Benchmark for LaPdSi3 (I4mm)

### Electron-phonon coupling
| source | value | notes |
|---|---|---|
| linear response in PBEsol | 0.39 | calculated |
| linear response in r2SCAN | 0.41 | calculated |
| lab | 0.51 | polycrystal, by McMillan's formula, from Tc and Debye temperature |

### Superconducting temperature
| source | value | notes |
|---|---|---|
| anisotropic Eliashberg theory in PBEsol | 0.4 K | calculated |
| isotropic Eliashberg theory in r2SCAN | 0.4 K | calculated |
| isotropic Eliashberg theory in PBEsol | 0.3 K | calculated |
| anisotropic Eliashberg theory in r2SCAN | 0.5 K | calculated |
| lab | 2.6 K | BaNiSn3 type |

### Debye temperature
| source | value | notes |
|---|---|---|
| r2SCAN meta-GGA | 393 K | calculated |
| lab | 397 K | tetragonal BaNiSn3-type, powder, calorimetric, specific heat |

### Band gap
| source | value | notes |
|---|---|---|
| r2SCAN meta-GGA | 0.00 eV | calculated |
| DFT (PBE) | 0.00 eV | calculated |
| r2SCAN+rVV10 | 0.00 eV | calculated |
| lab | 0 eV | BaNiSn3 type, a metal, no gap |